First-principles data

crystal & symmetry & case & method & remark & result & observed \\
\hline
YAlO3 (11-20) surface & #167 & 5.3 Å thin film & GGA-PBEsol & - & E_surf 1.33 J m⁻² & - \\
GaAl3PAs3 & #8 & - & SCAN & - & calculated direct band gap 1.779 eV & - \\
AuCu3-type YIn3 & - & - & r²SCAN & - & density of electronic states g(E) within roughly 0.2 eV on either side of the Fermi level 0.442 states/eV per atom & - \\
2H-WS2 & P63/mmc & sheet, 3 layers & DFT-LDA & - & IP 5.38 eV & WS2 (R3m): ionisation energy 5.74 eV (film, 1 layer) \\
CsAgO & #139 & Pb_{Ag}, 8.33% Pb doping & GGA-PBEsol & - & lattice parameter along the a axis 10.27 Å; length of lattice vector c 6.096 Å; doped-site bond distance d_avg, averaged over the 2 nearest neighbours 2.200 Å; atomic volume change ΔΩ/Ω_0 1.859 % & - \\
MnP-type IrSi (100) surface & #62 & 11.1 Å thin film & PET-OMAD-S (machine-learned potential) & - & E_surf 2.77 J m⁻² & - \\
MoReSe4 & #8 & sheet, 2L & DFT-LDA & - & work function 4.51 eV & - \\
Cu3Al & Pmmm & neutral Al vacancy, 32-atom cell, Al-rich & MACE-MPA-0 (machine-learned potential) & - & formation energy E_f 1.53 eV & - \\
Bi2OS2 & #129 & - & PET-MAD-S 1.6+D3(BJ) (machine-learned potential) & - & cell volume per atom 21.6 Å³ per atom & - \\
MnFeAuAl & #216 & Co_{Au}, 1 in every 8 substituted & r²SCAN & - & density of electronic states g(E) within roughly 0.4 eV on either side of the Fermi level 0.522 states/eV per atom; spin polarisation near the Fermi level 20.69 %; total spin magnetic moment of the cell 38.67 μB; maximum site-projected spin moment 3.383 μB & - \\
LiBeAs & #129 & - & PBEsol+D3(BJ) & - & formation enthalpy -0.50 eV per atom & - \\
TiGe2O6 (001) surface & #15 & 7.9 Å thin film & GGA-PBEsol & - & mean nearest-neighbor separation 1.769 Å; film thickness measured between the outermost atomic centers 8.209 Å; shortest interatomic distance 1.682 Å & - \\
BeGeAs2 (11-20) surface & #160 & 3.9 Å thin film & RPBE & - & calculated direct band gap 1.350 eV & - \\
MoP & #156 & S_{P}, 1 in every 18 substituted & r²SCAN & - & lattice parameter along the a axis 3.238 Å; length of lattice vector c 3.179 Å; doped-site bond distance d_avg, averaged over the 6 nearest neighbours 2.454 Å; atomic volume change ΔΩ/Ω_0 0.016 % & - \\
Mg2CdZnSO3 & #6 & - & GGA-PBEsol & doubtful & mean clamped-ion dielectric constant 4.614; isotropically averaged refractive index n(λ → ∞) 2.148 & - \\
phenacite-type Ge3N4 (0001) surface & - & 4.6 Å thin film & GGA-PBEsol & - & mean nearest-neighbor separation 1.786 Å; film thickness measured between the outermost atomic centers 3.833 Å; shortest interatomic distance 1.729 Å & - \\